Within r2SCAN, ordered SrHf$_{0.5}$Ti$_{0.5}$O$_{3}$ [Amm2, No. 38] (+1.5% biaxial strain in the (001) plane) is found to have a volume of 13.3 Å³/atom. CaFCl [P4/nmm, No. 129] (-0.75% biaxial strain in the (001) plane) was studied in PBEsol0, where its calculated band gap equals 7.79 eV. Within SevenNet-l3i5 (machine-learned potential), ordered Sn$_{0.5}$Si$_{1.5}$GeC [Pm, No. 6] (remark: doubtful: it relaxed to a cell whose proportions differ from the given one's by over 8%) is found to have a formation energy of 0.23 eV/atom. Ti$_{2}$MoPtSi$_{4}$ [Pm, No. 6] (+3% biaxial strain in the (001) plane) was studied in SCAN (remark: doubtful: the average over energy may be far from the value at the Fermi level itself, and can even change the other way), where its density of states within about 0.2 eV of the Fermi level equals 0.565 states/eV per atom. Al$_{2}$NP [R3m, No. 160] (+1% uniaxial strain along [1-100]) was studied in PBEsol, where its lowest optical phonon at the zone centre (negative if imaginary) equals 146.4 cm⁻¹. PdAg2ZnAl4 [Amm2] (+1.6% biaxial strain in the (010) plane, other dimensions held) was studied in PBEsol (remark: doubtful), where its energy relative to the unstrained cell equals 5.923 meV/atom. A two-dimensional crystal of HfSTe (on the lattice of MoSTe) was studied in r2SCAN (remark: doubtful), where its work function equals 5.22 eV. Within LDA, ordered Zr$_{0.5}$Ti$_{0.5}$O$_{2}$ [I$\bar{4}$m2, No. 119] (+1% biaxial strain in the (001) plane) is found to have an energy relative to the unstrained cell of 2.050 meV/atom and a mean in-plane stress, positive in tension of 2.794 GPa. AlInGa4P4As2 [Cm] (+2% biaxial strain in the (100) plane) was studied in PBEsol, where its volume equals 22.4 Å³/atom. Ni2GeTi [Pmmn] was studied in LDA, where its density of states within about 0.2 eV of the Fermi level equals 0.524 states/eV per atom. Within PBE, CoSbO4 [I-4m2] (-1.6% biaxial strain in the (100) plane) is found to have a density of states within about 0.2 eV of the Fermi level of 0.351 states/eV per atom, a spin polarisation near the Fermi level of -51.96 %, an energy relative to the unstrained cell of 7.020 meV/atom and a mean in-plane stress, positive in tension of -5.503 GPa. ordered In$_{0.5}$GaAl$_{0.5}$O$_{3}$ [Cm, No. 8] (+2% biaxial strain in the (010) plane) was studied in revPBE+D3(BJ), where its calculated band gap equals 1.93 eV. Within HSE06@PBE, a two-dimensional crystal of Hf$_{3}$Se$_{5}$Te (+1.6% uniaxial strain along a shortest lattice vector) is found to have an electron affinity of 4.51 eV. Sn2GeSi [Pmm2] (+2% biaxial strain in the (001) plane, other dimensions held) was studied in PET-OMat-S (machine-learned potential), where its energy relative to the unstrained cell equals 7.666 meV/atom and its mean in-plane stress, positive in tension equals 2.042 GPa. Within PBEsol, cobalt monoboride [Pnma, No. 62] (-2.25% biaxial strain in the (001) plane) is found to have a volume of 7.3 Å³/atom. Measurements on unstrained CoB (Pnma) find a volume of 7.86 Å³/atom (diffraction). Hf$_{2}$ZrNbN$_{4}$ [P2/m, No. 10] (-2.4% biaxial strain in the (001) plane) was studied in SevenNet-0 (machine-learned potential), where its volume equals 11.5 Å³/atom. Within PBE+D3(BJ), Ge5SiP6 [Cm] (+1.2% uniaxial strain along [100]) (remark: doubtful: the gap is so narrow that the bands may be inverted) is found to have an electron effective mass of 0.30 m_e. γ-indium(II) selenide was studied in PBE+D3(BJ), where its bulk modulus equals 27 GPa. Experimentally, it has a bulk modulus of 24 GPa (3-layer polytype, single crystal, single-crystal X-ray diffraction under pressure). Within PBE, ordered LiTa$_{0.5}$Nb$_{0.5}$O$_{3}$ [C2, No. 5] (-4.5% biaxial strain in the (001) plane, other dimensions held) is found to have an electron effective mass of 1.27 m_e. Within PBEsol, Na$_{2}$ZnSnO$_{4}$ [P1, No. 1] is found to have a density of 5.287 g/cm³, a mean distance to the nearest neighbour of 2.140 Å, a lattice constant a of 6.280 Å, a lattice constant b of 7.225 Å and a lattice constant c of 7.227 Å. Within HSE06+D4, a two-dimensional crystal of BiInTe$_{3}$ is found to have a calculated band gap of 1.04 eV. VCo3GeSi3 [R3] was studied in MACE-MPA-0 (machine-learned potential), where its bulk modulus equals 194 GPa. A two-dimensional crystal of SnSb$_{2}$Se$_{2}$Te$_{2}$ (+3.2% uniaxial strain along a shortest lattice vector, other dimensions held) was studied in PBE (remark: doubtful), where its work function equals 4.65 eV. Within PBEsol, a two-dimensional crystal of ordered TiSiS$_{2}$Te$_{0.5}$Se$_{1.5}$ (remark: doubtful) is found to have a work function of 5.34 eV.